[r²SCAN] SrEuRh4As4 (P4/mmm, No. 123): bulk modulus B = 87 GPa
[PBE] TaB (I41/amd, No. 141): bulk modulus B = 288 GPa; vs measured: TaB (Cmcm): bulk modulus = 302 GPa (compression measurement)
[r2SCAN+rVV10] BaCu2As4 (Fddd, No. 70): bulk modulus B = 69 GPa
[r²SCAN] BaB2Se4 (I4/m): bulk modulus B = 27 GPa
[PBE] ScWC2 (R-3m): bulk modulus B = 258 GPa
[r2SCAN+rVV10] RbCoGe2O6 (P63/mcm, No. 193), nonmagnetic calculation: bulk modulus B = 82 GPa
[r²SCAN] Ti4B4O (Pmmm, No. 47), nonmagnetic calculation: bulk modulus B = 237 GPa
[r²SCAN] CsReON2 (Pbcm, No. 57): bulk modulus B = 26 GPa
[r2SCAN+rVV10] ReO2Cl2 (C2/m, No. 12): bulk modulus B = 33 GPa
[r²SCAN] Nb2PtC (P63/mmc): bulk modulus B = 244 GPa
[r²SCAN] LaRhZn (Pnma, No. 62): bulk modulus B = 89 GPa
[r²SCAN] Gd2IrIn8 (P4/mmm, No. 123): bulk modulus B = 72 GPa
[r2SCAN+rVV10] RbMn3O6 (Cmcm, No. 63): bulk modulus B = 65 GPa
[r²SCAN] cubic perovskite RbCdCl3: bulk modulus B = 36 GPa
[r²SCAN] VReTcP (I-4, No. 82): bulk modulus B = 286 GPa
[r²SCAN] rock salt GdO: bulk modulus B = 152 GPa